{"compound": "KAg₂PS₄", "space_group": "I4̄2m, no. 121", "method": "RPBE", "ΔHf [eV atom⁻¹]": -0.5}
{"compound": "YAB (YAB)", "space_group": "R32, no. 155", "method": "HSEsol", "single-crystal elastic constant C33 [GPa]": 280, "single-crystal elastic constant C44 [GPa]": 76.4, "single-crystal elastic constant C66 [GPa]": 102, "measured": "C33 = 270.9 GPa (295 K, ultrasonic pulse-echo), C44 = 74.9 GPa (295 K, ultrasonic pulse-echo)"}
{"compound": "sodium molybdate (Na₂MoO₄)", "space_group": "Fd3̄m, no. 227", "method": "r²SCAN0", "cell parameter a [Å]": 9.023, "measured": "a = 9.12 Å (spinel)"}
{"compound": "AsSeI", "space_group": "P2₁/c, no. 14", "method": "PBE0", "remark": "it relaxed far from the starting structure", "theoretical lowest direct bandgap [eV]": 3.31}